Simulation summary

HISS gives PdPtSb2 (P-3m1, trigonal) a volume per atom of 20.3 Å³ per atom.
MACE-MPA-0 (machine-learned potential) predicts that Al4NiRhRu2 (Pmm2, orthorhombic) (-1% uniaxial strain along [100]) has a volume per atom of 13.2 Å³ per atom.
r2SCAN+D3(BJ)-ATM predicts that As3Cd4Cs2K2P (Cm, monoclinic) has a volume per atom of 31.2 Å³ per atom.
In the lab, unstrained BMn (Pnma) shows a volume of 8.59 Å³/atom (300 K, diffraction). r²SCAN predicts that β-BMn (+1% biaxial strain in the (100) plane) has a volume per atom of 8.4 Å³ per atom.
In experiments on unstrained Si (Ia-3), the volume is 18.26 Å³/atom (diffraction). TPSS predicts that Si (Ia-3, cubic) (-1.5% uniaxial strain along [001]) has a volume per atom of 18.0 Å³ per atom.
r2SCAN+D3(BJ)-ATM predicts that Br4CsGeRb (I4mm, tetragonal) (+1% biaxial strain in the (110) plane) has a volume per atom of 37.7 Å³ per atom.
PBEsol gives NbPdTi2 (Cmmm, orthorhombic) (remark: doubtful: it relaxed to a cell whose proportions differ from the given one's by over 8%) a volume per atom of 15.9 Å³ per atom.
PBEsol gives ordered Ga0.625Sc0.375N (P3m1, trigonal) a volume per atom of 12.4 Å³ per atom.
Measurements on Ba2BrH3 (P-3m1) find a volume of 21.56 Å³/atom (diffraction). LAK gives Ba2BrH3 (P-3m1, trigonal) a volume per atom of 22.5 Å³ per atom.
SevenNet-l3i5 (machine-learned potential) gives Mg2O8PbSnZn2 (C2/m, monoclinic) a volume per atom of 12.3 Å³ per atom.
PET-OMAD-S (machine-learned potential) predicts that ordered Cd0.25Mg0.75Se (R-3m, rhombohedral) has a volume per atom of 20.8 Å³ per atom.
Experiment gives B4Nb3 (Immm) a volume of 10.97 Å³/atom (diffraction). PBEsol predicts that B4Nb3 (Immm, orthorhombic) has a volume per atom of 10.3 Å³ per atom.
r²SCAN gives Li2AlInSeS3 (P1) a volume per atom of 22.1 Å³ per atom.
HSE06 gives Cu4ScTiZr6 (I4mm, tetragonal) (-2.4% biaxial strain in the (001) plane) a volume per atom of 18.5 Å³ per atom.
MS-B86bl predicts that KLiSTe4 (I-4, tetragonal) has a volume per atom of 38.9 Å³ per atom.
vdW-DF2 predicts that CoMo (P4/mmm, tetragonal) has a volume per atom of 13.8 Å³ per atom.
In experiments on Ag2Ca (Imma), the volume is 23.05 Å³/atom (diffraction). HSE06 predicts that Ag2Ca (Imma, orthorhombic) has a volume per atom of 23.9 Å³ per atom.
r²SCAN gives Al3Ni2V (P4/mmm, tetragonal) a volume per atom of 12.5 Å³ per atom.
GFN1-xTB (tight binding) gives zincblende AlP (-1.6% biaxial strain in the (111) plane) a volume per atom of 21.0 Å³ per atom.
PET-OMat-S (machine-learned potential) predicts that Cl2CsIn (C2/c, monoclinic) (remark: doubtful: it relaxed to a cell whose proportions differ from the given one's by over 8%) has a volume per atom of 40.7 Å³ per atom.
r²SCAN predicts that ClISr (P4/nmm, tetragonal) has a volume per atom of 32.0 Å³ per atom.
r2SCAN+SOC predicts that Cu2GaGeLa (I4mm, tetragonal) has a volume per atom of 18.2 Å³ per atom.
PBEsol gives Cu2PdTi (P4/mmm, tetragonal) a volume per atom of 13.4 Å³ per atom.
HSE06 predicts that Ba2Ca6La3Sr (I4mm, tetragonal) (+1.5% biaxial strain in the (110) plane) has a volume per atom of 47.8 Å³ per atom.